First-principles data

MoNb₂W₃ in No. 123; PET-MAD-S 1.6 (machine-learned potential); lowest optical phonon frequency at Γ (imaginary shown as negative): 77.94 1/cm
CuPtZr₆ in No. 200; PBEsol; cell volume per atom: 19.5 A^3/atom
CrHf₂N₃ in No. 71, (001) biaxial strain, ε = +1.5%; r2SCAN+rVV10; magnetic moment: 0.43 Bohr magnetons per atom
1T-S₂Ti, +2.25% [112̄0]/[11̄00] shear strain; vdW-DF-cx; lowest optical phonon frequency at Γ (imaginary shown as negative): 155.0 1/cm
AgAlTe₄Zn₂ in No. 121; mBJ; conduction-band effective mass: 0.17 m_e
cubic Al₃Ti; PBEsol; cell volume per atom: 15.4 A^3/atom
InN₃Sc₂ in No. 164; HSE06; calculated minimum direct energy gap: 3.305 eV
scheelite LuO₄V, +4.5% [100]/[001] shear strain; DD-RSH-CAM+SOC; calculated minimum direct energy gap: 5.518 eV; vs experiment: unstrained LuO4V (I41/amd): band gap 3.76 eV (optical absorption)
Au₂S₃SeSiSr in No. 1; r2SCAN (remark: without LO-TO splitting); highest phonon wavenumber at q = 0 (without LO–TO splitting): 504 1/cm
Cu₄NiTa in No. 216; HISS; cell volume per atom: 12.4 A^3/atom
Au₃Se₄V in No. 215; HSE06 (remark: without LO-TO splitting); highest phonon wavenumber at q = 0 (without LO–TO splitting): 298 1/cm
BaK₂O₈W₂ in No. 166; evGW@r2SCAN; calculated energy gap: 7.63 eV